Simulation summary

When Cu3Au2Sn [No. 12] (-1% biaxial strain parallel to (010)) is calculated with DFT-r2SCAN, the lattice constant a is 8.814 Å, the lattice constant b is 3.532 Å, the lattice constant c is 6.364 Å, the density is 12.52 g/cm³, the mean distance to the nearest neighbour is 2.628 Å and the shortest distance from Au to its first shell of neighbours is 2.621 Å.

When LuMgNO [No. 123] (+1% biaxial strain parallel to (110)) is calculated with DFT-r2SCAN, the lattice constant a is 3.269 Å, the lattice constant c is 4.509 Å, the density is 7.900 g/cm³, the mean distance to the nearest neighbour is 2.254 Å, the shortest distance from Mg to its first shell of neighbours is 2.254 Å and the longest distance from Mg to its first shell of neighbours is 2.329 Å.

We ran DFT-PBEsol on AuAlS2 [No. 5] and found that its lattice constant a is 8.521 Å, its lattice constant b is 9.196 Å, its lattice constant c is 6.093 Å, its density is 5.553 g/cm³, its mean distance to the nearest neighbour is 2.283 Å and its β of the conventional cell is 133.8 °.

When Ta2Se3 [P21/m] (-2% biaxial strain in the (010) plane) is calculated with DFT-r2SCAN, the lattice constant a is 6.481 Å, the lattice constant b is 3.477 Å, the lattice constant c is 9.084 Å, the density is 10.03 g/cm³, the mean distance to the nearest neighbour is 2.562 Å and the shortest distance from Se to its first shell of neighbours is 2.501 Å. As measured, Ta2Se3 (P21/m) has a = 6.495, b = 3.408, c = 9.206 Å (cell quoted from ICSD 42982, on the paper's own axes). As measured, unstrained Ta2Se3 (Mo2S3 type, P21/m) has a density of 10.04 g/cm³ (X-ray density, X-ray diffraction).

When PtCuAl4 [No. 166] is calculated with DFT-r2SCAN, the lattice constant a is 4.112 Å, the lattice constant c is 20.25 Å, the density is 6.157 g/cm³ and the mean distance to the nearest neighbour is 2.499 Å.

We ran DFT-r2SCAN on Cr2Ta2C3 [C2/m] (+1% biaxial strain in the (010) plane) and found that its lattice constant a is 10.43 Å, its lattice constant b is 3.003 Å, its lattice constant c is 5.200 Å, its density is 10.85 g/cm³, its mean distance to the nearest neighbour is 2.033 Å and its shortest distance from Cr to its first shell of neighbours is 1.968 Å.

When WMo2S5Te [No. 156] is calculated with r2SCAN+D3(BJ), the lattice constant a is 3.226 Å, the lattice constant c is 18.93 Å, the density is 6.461 g/cm³, the mean distance to the nearest neighbour is 2.441 Å, the shortest distance from Mo to its first shell of neighbours is 2.394 Å and the longest distance from Mo to its first shell of neighbours is 2.692 Å.

We ran DFT-r2SCAN on Sr2MgSb2 [No. 36] and found that its lattice constant a is 4.775 Å, its lattice constant b is 17.89 Å, its lattice constant c is 8.033 Å, its density is 4.290 g/cm³ and its mean distance to the nearest neighbour is 3.053 Å.

When ZrPtS3Te [No. 156] is calculated with r2SCAN+D3(BJ), the lattice constant a is 3.719 Å, the lattice constant c is 11.46 Å, the density is 6.174 g/cm³, the mean distance to the nearest neighbour is 2.542 Å, the shortest distance from Pt to its first shell of neighbours is 2.467 Å and the longest distance from Pt to its first shell of neighbours is 2.600 Å.

When AgCd2GaSe4 [I-42m] is calculated with DFT-r2SCAN, the lattice constant a is 6.082 Å, the lattice constant c is 11.61 Å, the density is 5.556 g/cm³ and the mean distance to the nearest neighbour is 2.509 Å. When AgCd2GaSe4 (orthorhombic wurtzite superstructure) is measured, the density is 5.763 g/cm³ (calculated from lattice parameters).

When Al4Si [I4/m] is calculated with DFT-PBEsol, the lattice constant a is 6.268 Å, the lattice constant c is 3.984 Å, the density is 2.886 g/cm³ and the mean distance to the nearest neighbour is 2.798 Å.

When Ag2HgCl2Br2 [C2] is calculated with DFT-r2SCAN, the lattice constant a is 8.433 Å, the lattice constant c is 5.986 Å, the density is 5.145 g/cm³, the mean distance to the nearest neighbour is 2.582 Å and the β of the conventional cell is 133.8 °.

We ran DFT-r2SCAN on Ti4GaSn [P-6m2] (-1.5% biaxial strain in the (11-20) plane) and found that its lattice constant a is 4.583 Å, its lattice constant c is 5.469 Å, its density is 6.264 g/cm³, its mean distance to the nearest neighbour is 2.664 Å, its shortest distance from Ga to its first shell of neighbours is 2.646 Å and its longest distance from Ga to its first shell of neighbours is 3.005 Å.

We ran DFT-PBEsol on ReFeNi [No. 156] (remark: not the ground state) and found that its lattice constant a is 2.609 Å, its lattice constant c is 6.181 Å, its density is 13.71 g/cm³ and its mean distance to the nearest neighbour is 2.508 Å.

We ran r2SCAN+rVV10 on ordered AuTlI1.5Br2.5 [No. 1] (-1.5% biaxial strain parallel to (001)) and found that its lattice constant a is 7.730 Å, its lattice constant b is 7.790 Å, its lattice constant c is 8.485 Å, its density is 6.442 g/cm³, its mean distance to the nearest neighbour is 2.649 Å and its shortest distance from Tl to its first shell of neighbours is 3.307 Å.

When Ta5Cr [C2/m] (+2% uniaxial strain along [001]) is calculated with DFT-r2SCAN, the lattice constant a is 10.25 Å, the lattice constant b is 3.177 Å, the lattice constant c is 6.658 Å, the density is 15.48 g/cm³, the mean distance to the nearest neighbour is 2.728 Å and the shortest distance from Ta to its first shell of neighbours is 2.688 Å.

When NiCuSn2 [No. 164] is calculated with DFT-r2SCAN, the lattice constant a is 4.024 Å, the lattice constant c is 5.051 Å, the density is 8.432 g/cm³, the mean distance to the nearest neighbour is 2.566 Å and the mean distance from Ni to its 8 nearest neighbours is 2.586 Å.

We ran DFT-r2SCAN on ScRh2NiB [No. 123] (-3% biaxial strain parallel to (110)) and found that its lattice constant a is 4.097 Å, its lattice constant c is 3.741 Å, its density is 8.484 g/cm³, its mean distance to the nearest neighbour is 2.122 Å, its shortest distance from B to its first shell of neighbours is 1.871 Å and its longest distance from B to its first shell of neighbours is 2.048 Å.

When hexagonal Ga2S3 [No. 169] is calculated with DFT-PBEsol, the lattice constant a is 6.407 Å, the lattice constant c is 18.02 Å, the density is 3.666 g/cm³ and the longest distance from Ga to its first shell of neighbours is 2.330 Å. As measured, it has a = 6.385, c = 18.04 Å (diffraction structure determination). As measured, Ga2S3 (Cc) has a density of 3.7 g/cm³.

We ran DFT-r2SCAN on WAs2 [No. 12] ([010] axis strained uniaxially by +1%) and found that its lattice constant a is 9.060 Å, its lattice constant b is 3.382 Å, its lattice constant c is 7.695 Å, its density is 10.80 g/cm³, its mean distance to the nearest neighbour is 2.545 Å and its shortest distance from W to its first shell of neighbours is 2.582 Å. When WAs2 (C2/m) is measured, a = 9.085, b = 3.318, c = 7.69 Å (powder, X-ray diffraction, on the paper's own axes).

We ran rVV10 on AsSBr [P-1] (at 2 GPa) and found that its lattice constant a is 3.719 Å, its lattice constant b is 6.464 Å, its lattice constant c is 6.459 Å, its density is 4.264 g/cm³, its mean distance to the nearest neighbour is 2.544 Å and its shortest distance from As to its first shell of neighbours is 2.396 Å.

We ran DFT-r2SCAN on ZnHgSeTe [P3m1] and found that its lattice constant a is 4.322 Å, its lattice constant c is 14.31 Å, its density is 6.777 g/cm³, its mean distance to the nearest neighbour is 2.592 Å, its shortest distance from Se to its first shell of neighbours is 2.451 Å and its longest distance from Se to its first shell of neighbours is 2.681 Å.

When Ta3Tl [No. 123] (4.5 GPa) is calculated with DFT-r2SCAN, the lattice constant a is 3.425 Å, the lattice constant c is 6.298 Å, the density is 16.80 g/cm³, the mean distance to the nearest neighbour is 2.858 Å, the shortest distance from Tl to its first shell of neighbours is 2.956 Å and the longest distance from Tl to its first shell of neighbours is 3.425 Å.

We ran DFT-r2SCAN on CaNiSn [No. 129] and found that its lattice constant a is 4.444 Å, its lattice constant c is 6.801 Å, its density is 5.376 g/cm³ and its mean distance to the nearest neighbour is 2.740 Å.

We ran DFT-r2SCAN on Cd2OS [No. 156] (0.5 GPa) and found that its lattice constant a is 3.849 Å, its lattice constant c is 6.345 Å, its density is 5.566 g/cm³, its mean distance to the nearest neighbour is 2.280 Å, its shortest distance from O to its first shell of neighbours is 2.179 Å and its longest distance from O to its first shell of neighbours is 2.290 Å.

We ran DFT-r2SCAN on ordered PbS0.2Se0.4Te0.4 [No. 107] and found that its lattice constant a is 4.450 Å, its lattice constant c is 31.90 Å, its density is 7.787 g/cm³ and its mean distance to the nearest neighbour is 2.973 Å.

We ran DFT-HSE06 on ordered In0.25Ga0.75P [No. 6] (6 GPa) and found that its lattice constant a is 6.344 Å, its lattice constant b is 3.837 Å, its lattice constant c is 6.676 Å, its density is 4.576 g/cm³, its mean distance to the nearest neighbour is 2.335 Å and its shortest distance from In to its first shell of neighbours is 2.449 Å.

When Ga4Al3PAs6 [No. 160] ([0001] axis strained uniaxially by +3%) is calculated with DFT-HSE06, the lattice constant a is 3.977 Å, the lattice constant c is 70.59 Å, the density is 4.330 g/cm³, the mean distance to the nearest neighbour is 2.451 Å, the shortest distance from Ga to its first shell of neighbours is 2.417 Å and the longest distance from Ga to its first shell of neighbours is 2.509 Å.

When ZrSn2O6 [No. 162] is calculated with DFT-r2SCAN, the lattice constant a is 5.267 Å, the lattice constant c is 4.579 Å, the density is 6.411 g/cm³ and the mean distance to the nearest neighbour is 2.074 Å.

We ran DFT-r2SCAN on In4PAs3 [C2/m] and found that its lattice constant a is 13.27 Å, its lattice constant b is 3.975 Å, its lattice constant c is 6.899 Å, its density is 6.625 g/cm³, its mean distance to the nearest neighbour is 2.783 Å and its β of the conventional cell is 100.1 °.

When SiC2N4 [No. 224] (3 GPa) is calculated with DFT-r2SCAN, the lattice constant a is 6.585 Å, the density is 1.258 g/cm³, the mean distance to the nearest neighbour is 1.260 Å, the shortest distance from N to its first shell of neighbours is 1.194 Å, the longest distance from N to its first shell of neighbours is 1.194 Å and the change in volume is -2.532 %.

When LaH2I [No. 164] is calculated with HSE06+D3, the lattice constant a is 4.087 Å, the lattice constant c is 11.52 Å, the density is 5.338 g/cm³, the mean distance to the nearest neighbour is 2.593 Å, the shortest distance from La to its first shell of neighbours is 2.367 Å and the longest distance from La to its first shell of neighbours is 2.563 Å.